According to PBEsol, InRhHf4(1 1 0) surface in P4/mmm, tetragonal (4.6 Å film) has a work function of 4.01 eV.
At the mTASK level, ordered Sr0.2Ca0.8S(1 0 0) surface in C2/m, monoclinic (5.8 Å film) shows an ionization energy of 3.90 eV.
According to HSE06, Ga_Sn (next to 1 Si and 3 Sn) in Si7Ge3Sn4 in P1, triclinic (1 in 8) has a computed gap between filled and empty levels of 0.000 eV.
At the TASK level, a 2D sheet of ordered GeS1.5Te0.5 (remark: doubtful) shows a work function of 5.08 eV.
According to r²SCAN, Ga4Ru4Ba3 in I-43m, cubic has a lattice constant a of 7.916 Å.
At the HSE06 level, neutral Y_Ga in GaSc2YN4 in Pm, monoclinic (32-atom cell) shows a mean outward shift of the defect site's first shell of neighbours of 0.194 Å and a largest shift of a host atom of 0.273 Å.
According to OFR2, Zr6GeSb2 in P31m, trigonal has a density of states within about 0.4 eV of the Fermi level of 0.612 states/eV per atom.
At the LDA level, F substituting for N in rock-salt YN in Fm-3m (6.25% F) shows a computed gap between filled and empty levels of 0.000 eV.
At the MACE-MPA-0 (machine-learned potential) level, Ti4CO5(1 0 0) surface in C2/m, monoclinic (18.3 Å film) shows a surface energy of 0.85 J/m².
At the HSE12s level, ordered Mg1.5Zn4.5Al(0 1 0) surface in Immm, orthorhombic (9.5 Å film) (remark: doubtful: it includes the strain energy of another functional's geometry) shows a surface energy of 0.89 J/m².
At the B1WC level, Hf substituting for Gd in hexagonal Gd2O3 in P-3m1 (1 in 12) (remark: doubtful) shows a net spin moment of the cell of 77 μB and a largest spin moment on one atom of 6.834 μB.
According to PBEsol, the (11-20) surface of K2PdNiH6 in P-3m1 (8.4 Å film) has a surface energy of 0.35 J/m².
According to HSE12s, SnWTa2S8 in P1, triclinic has a density of states within about 0.4 eV of the Fermi level of 0.304 states/eV per atom.
At the RS-DDH level, Hf substituting for Sc in wolframite-type ScNbO4 in P2/c (1 in 4) shows a computed widest gap near the Fermi level of 3.826 eV, a computed gap between filled and empty levels of 1.135 eV, a net spin moment of the cell of 1 μB and a largest spin moment on one atom of 0.515 μB. In experiments on undoped ScNbO4 (monoclinic wolframite-type, P2/c), the band gap is 4.8 eV (powder, UV-vis diffuse reflectance).
At the r²SCAN level, Pt2Ni3 in Pm shows a lattice constant a of 6.350 Å, a lattice constant b of 2.677 Å, a lattice constant c of 7.755 Å, a density of 14.71 g/cm³, a mean distance to the nearest neighbour of 2.509 Å and a β of the conventional cell of 104.2 °.
According to PBEsol, V5Ti(1 1 0) surface in C2/m, monoclinic (7.3 Å film) has a work function of 3.93 eV.
At the SevenNet-l3i5+D3(BJ) (machine-learned potential) level, ZrSrAs2O8 in C2/m, monoclinic shows a shear modulus (Hill average) of 32.11 GPa, a Young's modulus (Hill average) of 79.87 GPa, a Poisson's ratio (Hill average) of 0.244, a longitudinal speed of sound in a polycrystal of 4.774 km/s, a transverse speed of sound in a polycrystal of 2.779 km/s and an elastic Debye temperature of 370.6 K.
According to LDA, ZnNaK2F6 in I4/m, tetragonal has a density of states within about 0.4 eV of the Fermi level of 0.614 states/eV per atom.
According to PBEsol, the (10-10) surface of Pb3Se2Te in P-3m1 (11.4 Å film) has a surface energy of 0.44 J/m².
At the PBEsol level, the (100) surface of SrAl2Te4 in I422 (12.3 Å film) shows an ionization energy of 5.51 eV.
According to HSE06, neutral V_Mo (site 2 of 2) in Ir2Mo5Nb in P-4m2, tetragonal (32-atom cell, from the pure elements) (remark: doubtful: it includes the strain energy of another functional's geometry) has a formation energy of 1.96 eV.
According to MACE-MPA-0 (machine-learned potential), Ag8In2Ga in C2/m has a transverse speed of sound in a polycrystal of 1.378 km/s and an elastic Debye temperature of 174.9 K.
At the r²SCAN+D3(BJ)+SOC level, Ag2LaSi2(1 0 0) surface in I4/mmm, tetragonal (8.5 Å film) shows a work function of 3.83 eV.
At the MACE-MPA-0 (machine-learned potential) level, PdLa2As in Cmcm, orthorhombic shows a lowest optical phonon at the zone centre (negative if imaginary) of 36.18 cm⁻¹.
According to HSE06, AlNi2Ti2(1 0 0) surface in P4/mbm, tetragonal (10.1 Å film) (remark: doubtful: it includes the strain energy of another functional's geometry) has a surface energy of 2.50 J/m².
At the HSE06 level, Sn substituting for Hf (next to 2 S and 4 Se) in a sheet of Hf2Zr3S7Se3 (1 in 4) shows a lattice constant a of 3.707 Å, a lattice constant b of 32.14 Å, a height between the outermost atoms of 3.234 Å, a mean distance from the doped site to its 6 nearest neighbours of 2.656 Å and a change in area per atom of 0.451 %.
According to rVV10, In_Sn (next to 4 S and 2 Se) in SnHfS2Se2 in C2/m, monoclinic (1 in 4) (remark: doubtful: it relaxed to a cell whose proportions differ from the given one's by over 8%) has a computed widest gap near the Fermi level of 0.530 eV and a computed gap between filled and empty levels of 0.000 eV.
At the r²SCAN level, neutral V_Sb (5-fold site) in Rh4YSr2Sb3 in P-4m2, tetragonal (30-atom cell, from the pure elements) shows a formation energy of 3.77 eV.
At the rVV10 level, Zr2Hf3S9Se in P3m1, trigonal shows a computed widest gap near the Fermi level of 0.445 eV and a computed gap between filled and empty levels of 0.445 eV.
According to PBEsol, Sn3AuNi in P2_1/c, monoclinic has a lowest optical phonon at the zone centre (negative if imaginary) of 36.65 cm⁻¹.
According to r²SCAN+SOC, Y5SiSe5(0 1 0) surface in C2/m, monoclinic (8.5 Å film) has a density of states within about 0.2 eV of the Fermi level of 0.331 states/eV per atom.
According to r²SCAN, neutral Sc_i in Sc3Se in Pnma, orthorhombic (32-atom cell) has a largest shift of a host atom of 0.590 Å.